ZrSn2S6 in P-31c; r2SCAN+D3(BJ); ΔE_f: -0.94 eV per atom
Ni3HoB2 in P6/mmm; MACE-MPA-0 (machine-learned potential) (remark: not the ground state); bulk modulus B: 196 GPa
Sc4FePd in P4/mmm; WC; theoretical band-gap energy: 0.00 eV
W2MoCrN4 in P-6m2; HSE06; theoretical band-gap energy: 0.00 eV
PdLa2As2 in P6_3/mmc; r2SCAN; N(E) within ~0.2 eV of E_F: 0.177 states/eV per atom
YOF in P6_3/mmc; r2SCAN; ΔE_f: -4.01 eV per atom; vs measured: YOF (R-3m): formation enthalpy = -1235 kJ/mol, or -4.266 eV/atom (powder, 298 K, oxide melt drop solution calorimetry)
C24H22N2O4 in P-1; DD-r2SCANH; theoretical band-gap energy: 3.66 eV
Al6WNb in Cmmm; LDA; theoretical band-gap energy: 0.00 eV